Q: What does DFT (PBE) give for lithium indium gallium oxide (Li₂InGaO₄) (space group P6̄m2)?
A: The theoretical E_g is 2.03 eV.

In the lab, V (Im-3m) at ambient pressure shows a band gap of 0 eV (a metal, no gap).
Q: What does DFT (PBEsol) give for body-centered cubic vanadium (at 10 GPa)?
A: The theoretical E_g is 0.00 eV.

Task: estimate the HSEsol result for yttrium gallium nitride (YGa₂N₃) (space group C2/c) (on the lattice of YSc2N3).
Answer: theoretical E_g 1.70 eV

Q: What does DFT-LDA give for MoWO₂S₂ (space group P6̄m2) (at 4 GPa)?
A: The theoretical E_g is 0.00 eV.

In experiments on AlN (P63mc) at ambient pressure, the band gap is 6.28 eV.
Task: estimate the HSE06+SOC result for w-aluminum nitride (at 3 GPa).
Answer: theoretical E_g 5.52 eV

Q: What does HSE06 hybrid DFT give for rhombohedral bismuth ferrite (space group R3c)?
A: The theoretical E_g is 3.17 eV.

Q: What does mBJ give for lead titanium tin oxide (Pb₂TiSnO₆) (space group P4/mmm)?
A: The theoretical E_g is 2.54 eV.

Experimentally, unstrained GeO2 (rutile, P42/mnm) has a band gap of 4.68 eV.
Task: estimate the PBE0@PBE result for rutile germanium dioxide (space group P4₂/mnm) (-1.2% uniaxial strain along [001]).
Answer: theoretical E_g 4.32 eV

Task: estimate the DFT (PBE) result for iron palladium (space group P6₃/mmc) (+2% biaxial strain in the (0001) plane).
Answer: theoretical E_g 0.00 eV

Task: estimate the HSE06 hybrid DFT result for Sb₃AlPAs₃ (space group Pm) (on the lattice of In3AlPAs3).
Answer: theoretical E_g 0.00 eV

Task: estimate the PBE+D3(BJ) result for CdAsTe₃ (space group C2/m) (-3% biaxial strain in the (001) plane, other dimensions held).
Answer: theoretical E_g 0.00 eV

When GdN (Fm-3m) is measured, the band gap is 0.95 eV (film, 95 nm, optical absorption).
Q: What does PBEsol+D3 give for GdN (space group Fm-3m)?
A: The theoretical E_g is 0.00 eV.